Calculated properties

Task: estimate the DD-RSH-CAM result for Cu2Rb2STe (Amm2, orthorhombic) (-3% uniaxial strain along [010]).
Answer: calculated direct gap Eg,dir 3.422 eV

Task: estimate the HSE06+D3(BJ) result for C12H12CrO6 (R3, rhombohedral) (at 0.5 GPa).
Answer: calculated direct gap Eg,dir 4.444 eV

Task: estimate the HSE06 result for GaCa2BaO4F (I4/mcm, tetragonal) (-1% biaxial strain in the (001) plane).
Answer: calculated direct gap Eg,dir 6.121 eV, strain energy 2.117 meV per atom and mean in-plane stress (negative in compression) -2.216 GPa

Task: estimate the r2SCAN result for PbAg2SiO4 (I-4, tetragonal) (at 16 GPa).
Answer: calculated direct gap Eg,dir 1.766 eV

Q: What does WC give for MgBe4Te5 (I-4m2, tetragonal) (on the lattice of Be4CdTe5)?
A: The calculated direct gap Eg,dir is 1.925 eV.

Q: What does HSE06 give for tetragonal perovskite strontium zirconium oxide (at 6 GPa)?
A: The calculated direct gap Eg,dir is 5.459 eV.

Task: estimate the DD-PBE0 result for Nb4Ca2Ba3O15 (P3m1, trigonal).
Answer: calculated direct gap Eg,dir 4.426 eV

Task: estimate the r2SCAN result for a sheet of SnSSe.
Answer: calculated direct gap Eg,dir 1.744 eV

Task: estimate the HSE06 result for LuYN2 (P-3m1, trigonal) (at 12 GPa).
Answer: calculated direct gap Eg,dir 1.382 eV and median optical transition energy E_med 4.739 eV

Q: What does HSE06 give for BaZrSe3 (I4/mcm)?
A: The calculated direct gap Eg,dir is 1.465 eV.

Task: estimate the PBEsol result for C7H8O2S (P-1, triclinic).
Answer: calculated direct gap Eg,dir 2.721 eV

Task: estimate the PBE0 result for ZnSrBaP2 (Cmc2_1, orthorhombic).
Answer: calculated direct gap Eg,dir 2.072 eV

Task: estimate the rVV10 result for O1-nickel dioxide (+1.5% uniaxial strain along [0001]) (remark: doubtful: it relaxed to a cell whose proportions differ from the given one's by over 8%).
Answer: calculated direct gap Eg,dir 0.968 eV

Task: estimate the HSE06 result for BaNaP (F-43m, cubic).
Answer: calculated direct gap Eg,dir 2.366 eV and median optical transition energy E_med 4.516 eV

As measured, CsIO3 (R3m) has a band gap of 4.2 eV (powder).
Task: estimate the r2SCAN result for cesium iodate (CsIO3) (R3m, rhombohedral) (remark: doubtful: two programs disagree under PBEsol).
Answer: calculated direct gap Eg,dir 3.456 eV

Task: estimate the HSE06+D3(BJ) result for SNF (P-42_1c, tetragonal) (at 1 GPa).
Answer: calculated direct gap Eg,dir 5.026 eV

Task: estimate the RS-DDH result for NiKO6I (P312, trigonal) (-1.2% uniaxial strain along [0001]).
Answer: calculated direct gap Eg,dir 3.564 eV and median optical transition energy E_med 6.924 eV

Q: What does B3PW91 give for Nb2SrBa3O9 (P-3m1, trigonal) (+2.4% uniaxial strain along [11-20], other dimensions held)?
A: The calculated direct gap Eg,dir is 4.718 eV.

Task: estimate the HSE06 result for RbK2Cu3P2 (R-3m).
Answer: calculated direct gap Eg,dir 2.071 eV and harmonic average of the effective mass of holes over crystal directions 0.895 m₀

Q: What does HSE06 give for AuScSrSe3 (P2_1/m, monoclinic)?
A: The calculated direct gap Eg,dir is 0.581 eV.

Experiment gives SiO2 (P42/mnm) an optical gap of 8.75 eV (single crystal, 290 K, optical absorption threshold).
Q: What does HSE06 give for SiO2 (C2/m)?
A: The calculated direct gap Eg,dir is 7.864 eV.

Q: What does HSE06+D3(BJ) give for Bi6S4Se2Te3 (Cm, monoclinic)?
A: The calculated direct gap Eg,dir is 0.826 eV.

Q: What does HSE06 give for Cd5ZnS2Te4 (P3m1)?
A: The calculated direct gap Eg,dir is 1.040 eV.

Q: What does HSE06 give for Li2UO4 (Cmmm)?
A: The calculated direct gap Eg,dir is 3.979 eV.

Q: What does B3PW91 give for Ga3InP2Sb2 (Cmm2, orthorhombic) (-1.5% uniaxial strain along [100])?
A: The calculated direct gap Eg,dir is 0.756 eV.

When Ar (Fm-3m) is measured, the band gap is 14.2 eV (fcc), the shear modulus is 1 GPa (solid, 76.8 K, Hill average of single-crystal elastic constants), the Young's modulus is 3.5 GPa (solid, 0 K), the C11 is 4.24 GPa (fcc, 10 K), the C12 is 1.83 GPa (solid, single crystal, extrapolated to 0 K) and the C44 is 2.25 GPa (fcc, 10 K).
Q: What does HSE06+D3 give for face-centered cubic argon?
A: The calculated direct gap Eg,dir is 10.16 eV, the G_VRH is 1.04 GPa, the VRH Young's modulus is 2.66 GPa, the elastic stiffness c11 is 2.84 GPa, the elastic stiffness c12 is 1.59 GPa and the elastic stiffness c44 is 1.46 GPa.

Task: estimate the HSE06 result for CuMgRbTe2 (I-4m2, tetragonal).
Answer: calculated direct gap Eg,dir 2.602 eV

Q: What does DD-r2SCANH give for MgSbSe3 (R-3, rhombohedral)?
A: The calculated direct gap Eg,dir is 2.111 eV.

Task: estimate the r2SCAN0 result for In5GaAs3Sb3 (Pmm2, orthorhombic) (+3.6% uniaxial strain along [100], other dimensions held).
Answer: calculated direct gap Eg,dir 0.889 eV

Task: estimate the PBEsol result for Ge3Si13 (R3m, rhombohedral) (on the lattice of Sn3Si13).
Answer: calculated direct gap Eg,dir 0.903 eV

Task: estimate the HSE12s result for Mg4Cd2S3Se3 (P3m1, trigonal).
Answer: calculated direct gap Eg,dir 2.571 eV

Q: What does HISS give for HgBi2O4 (C2/m)?
A: The calculated direct gap Eg,dir is 3.608 eV.